First-principles data

| compound | symmetry | theory | result | experiment |
|---|---|---|---|---|
| HfZrTiS3Se3 | R3 | rev-vdW-DF2 | onset of strong absorption (10 per μm) 1.042 eV; reflectance at 589 nm 39.55 %; refractive index at 589 nm 2.331; extinction coefficient at 589 nm 2.081; refractive index at 193 nm 1.629; extinction coefficient at 193 nm 1.635 | - |
| Na5AgAs2 | C2/m | DFT-r2SCAN | onset of strong absorption (10 per μm) 1.844 eV; reflectance at 589 nm 33.77 %; refractive index at 589 nm 3.535; extinction coefficient at 589 nm 0.884; refractive index at 193 nm 0.914; extinction coefficient at 193 nm 1.713 | - |
| ordered CuGa0.5Al0.5S2 | Fmm2 | DFT-HSE06 | onset of strong absorption (10 per μm) 3.888 eV; reflectance at 589 nm 18.18 %; refractive index at 589 nm 2.487; extinction coefficient at 589 nm 0.000; refractive index at 193 nm 2.977; extinction coefficient at 193 nm 1.516 | - |
| Ca6SnSiNF | F-43m | DFT-r2SCAN | onset of strong absorption (10 per μm) 1.189 eV; reflectance at 589 nm 36.34 %; refractive index at 589 nm 3.492; extinction coefficient at 589 nm 1.328; refractive index at 193 nm 0.903; extinction coefficient at 193 nm 1.676 | - |
| GaAl2N3 | Cc | HLE16 | onset of strong absorption (10 per μm) 5.031 eV; reflectance at 589 nm 12.80 %; refractive index at 589 nm 2.114; extinction coefficient at 589 nm 0.000; refractive index at 193 nm 2.841; extinction coefficient at 193 nm 0.503 | GaAl2N3 (alloy, P63mc): refractive index 2.211 (film, along c, prism coupling at 632.8 nm) |
| ordered Rb0.5Cs0.5Au2As0.5P0.5 | F222 | DFT-r2SCAN | onset of strong absorption (10 per μm) 1.628 eV; reflectance at 589 nm 42.86 %; refractive index at 589 nm 3.316; refractive index at 193 nm 1.523; extinction coefficient at 193 nm 1.116 | - |
| Ca3TeC3 | P-6m2 | rSCAN | onset of strong absorption (10 per μm) 2.218 eV; reflectance at 589 nm 28.66 %; refractive index at 589 nm 3.298; extinction coefficient at 589 nm 0.128; refractive index at 193 nm 1.825; extinction coefficient at 193 nm 1.731 | - |
| Sn2PbGe2STe4 | P1 | PBEsol0 | onset of strong absorption (10 per μm) 1.830 eV; reflectance at 589 nm 54.94 %; refractive index at 589 nm 6.320; extinction coefficient at 589 nm 1.588; refractive index at 193 nm 1.150; extinction coefficient at 193 nm 1.950 | - |
| BaIn2O4 | P2_1/m | evGW0@PBEsol | onset of strong absorption (10 per μm) 4.584 eV; reflectance at 589 nm 10.23 %; refractive index at 589 nm 1.941; extinction coefficient at 589 nm 0.000; refractive index at 193 nm 2.259; extinction coefficient at 193 nm 0.590 | - |
| Sr4SnPbS6 | C2 | B3PW91 | onset of strong absorption (10 per μm) 3.391 eV; reflectance at 589 nm 20.03 %; refractive index at 589 nm 2.620; extinction coefficient at 589 nm 0.000; refractive index at 193 nm 1.704; extinction coefficient at 193 nm 1.731 | - |
| KHS | Pmc21 | TASK | onset of strong absorption (10 per μm) 7.926 eV; reflectance at 589 nm 3.313 %; refractive index at 589 nm 1.445; extinction coefficient at 589 nm 0.000; refractive index at 193 nm 1.643; extinction coefficient at 193 nm 0.023 | - |
| tetragonal silicon(IV) sulfide | I-42d | DFT-r2SCAN | onset of strong absorption (10 per μm) 4.308 eV; reflectance at 589 nm 17.48 %; refractive index at 589 nm 2.437; extinction coefficient at 589 nm 0.000; refractive index at 193 nm 2.458; extinction coefficient at 193 nm 1.936 | - |
| MgGe2O3 | C2/m | DFT-HSE06 | onset of strong absorption (10 per μm) 3.503 eV; reflectance at 589 nm 14.63 %; refractive index at 589 nm 2.239; extinction coefficient at 589 nm 0.000; refractive index at 193 nm 1.883; extinction coefficient at 193 nm 1.288 | - |
| Zn2Y3InGe2N8 | C2 | DFT-r2SCAN | onset of strong absorption (10 per μm) 3.144 eV; reflectance at 589 nm 22.50 %; refractive index at 589 nm 2.799; extinction coefficient at 589 nm 0.116; refractive index at 193 nm 2.155; extinction coefficient at 193 nm 1.475 | - |
| ordered MgSb0.5As1.5 | Cmc2_1 | HLE17 | onset of strong absorption (10 per μm) 1.339 eV; reflectance at 589 nm 30.10 %; refractive index at 589 nm 2.873; extinction coefficient at 589 nm 1.200; refractive index at 193 nm 1.829; extinction coefficient at 193 nm 2.126 | - |
| Mg4N2HF | Imma | DFT-HSE06 | onset of strong absorption (10 per μm) 4.686 eV; reflectance at 589 nm 11.05 %; refractive index at 589 nm 1.996; extinction coefficient at 589 nm 0.000; refractive index at 193 nm 2.279; extinction coefficient at 193 nm 1.005 | - |
| YScS3 | Cmcm | DFT-r2SCAN | onset of strong absorption (10 per μm) 2.764 eV; reflectance at 589 nm 26.95 %; refractive index at 589 nm 3.147; extinction coefficient at 589 nm 0.182; refractive index at 193 nm 2.015; extinction coefficient at 193 nm 1.948 | - |
| Bi2SnO5 | Cmc2_1 | GW (G0W0@HSE06) | onset of strong absorption (10 per μm) 4.587 eV; reflectance at 589 nm 13.81 %; refractive index at 589 nm 2.183; extinction coefficient at 589 nm 0.000; refractive index at 193 nm 2.484; extinction coefficient at 193 nm 1.183 | - |
| ordered InAl0.5Ga0.5O3 | Cm | r2SCAN+D3(BJ) | onset of strong absorption (10 per μm) 4.103 eV; reflectance at 589 nm 10.19 %; refractive index at 589 nm 1.938; extinction coefficient at 589 nm 0.000; refractive index at 193 nm 2.085; extinction coefficient at 193 nm 0.454 | - |
| HfZrS4 | C2/c | r2SCAN+D3(BJ) | onset of strong absorption (10 per μm) 2.159 eV; reflectance at 589 nm 36.23 %; refractive index at 589 nm 3.999; extinction coefficient at 589 nm 0.307; refractive index at 193 nm 2.427; extinction coefficient at 193 nm 1.952 | - |
| Mg4SnSeS2Te2 | Pm | HSE03 | onset of strong absorption (10 per μm) 2.235 eV; reflectance at 589 nm 33.65 %; refractive index at 589 nm 3.752; extinction coefficient at 589 nm 0.201; refractive index at 193 nm 2.046; extinction coefficient at 193 nm 2.166 | - |
| ordered Sc0.375Ga0.625N | I-4m2 | DFT-HSE06 | onset of strong absorption (10 per μm) 4.650 eV; reflectance at 589 nm 16.06 %; refractive index at 589 nm 2.337; extinction coefficient at 589 nm 0.000; refractive index at 193 nm 2.985; extinction coefficient at 193 nm 1.593 | - |
| TaVO5 | P4/n | DFT-r2SCAN | onset of strong absorption (10 per μm) 3.379 eV; reflectance at 589 nm 18.61 %; refractive index at 589 nm 2.518; extinction coefficient at 589 nm 0.000; refractive index at 193 nm 1.913; extinction coefficient at 193 nm 1.340 | - |
| Sb4SiSe4S4 | Imm2 | MN15-L | onset of strong absorption (10 per μm) 1.974 eV; reflectance at 589 nm 34.40 %; refractive index at 589 nm 3.761; extinction coefficient at 589 nm 0.514; refractive index at 193 nm 1.383; extinction coefficient at 193 nm 2.014 | - |